First-principles data

When BaZnO2 (P3121) is calculated with r²SCAN, the average volume per atom is 17 Å3/atom. Experimentally, BaZnO2 (P3121) has a volume of 17.00 Å³/atom (diffraction).

We ran GGA-PBEsol on Y4GaThS4 (I4/m) and found that its average volume per atom is 22 Å3/atom.

We ran r²SCAN on NaHf2Be3 (R-3m) and found that its average volume per atom is 18 Å3/atom.

We ran r²SCAN on NiO₆Ta₂ (P4₂/mnm) and found that its average volume per atom is 11 Å3/atom. Experimentally, it has a volume of 11.33 Å³/atom (diffraction).

We ran r²SCAN on B₆HgMg₃O₁₃ (R3m) and found that its average volume per atom is 9 Å3/atom.

When Hg₁₀MgS₈Se₄Tc (P1) is calculated with r²SCAN+rVV10, the average volume per atom is 26 Å3/atom.

We ran r²SCAN on C₈Hf₂InSbZr₇ (P6̄m2) and found that its average volume per atom is 15 Å3/atom.

We ran r²SCAN+rVV10 on Ca5Bi3 (P63/mcm) and found that its average volume per atom is 32 Å3/atom.

When monoclinic MnMoO₆Sr₂ is calculated with r²SCAN+U, the average volume per atom is 13 Å3/atom. As measured, it has a volume of 12.81 Å³/atom (diffraction).

When N₁₂Th₃W₄ (Im3̄) is calculated with r²SCAN, the average volume per atom is 13 Å3/atom.

When BaAg2SiTe4 (I-42m) is calculated with r²SCAN+rVV10, the average volume per atom is 31 Å3/atom.

We ran r²SCAN+rVV10 on Bi2O2(SO3) (P1) and found that its average volume per atom is 14 Å3/atom.

When AlF₅Na₂ (Cmcm) is calculated with r²SCAN, the average volume per atom is 14 Å3/atom.

When 2H-S₂Ta is calculated with r²SCAN+rVV10, the average volume per atom is 20 Å3/atom. Experimentally, it has a volume of 19.18 Å³/atom (diffraction).

We ran r²SCAN on BaKNb₄O₉Ta (P4mm) and found that its average volume per atom is 13 Å3/atom.

We ran r²SCAN+rVV10 on Zn3OF4 (P-4m2) and found that its average volume per atom is 14 Å3/atom.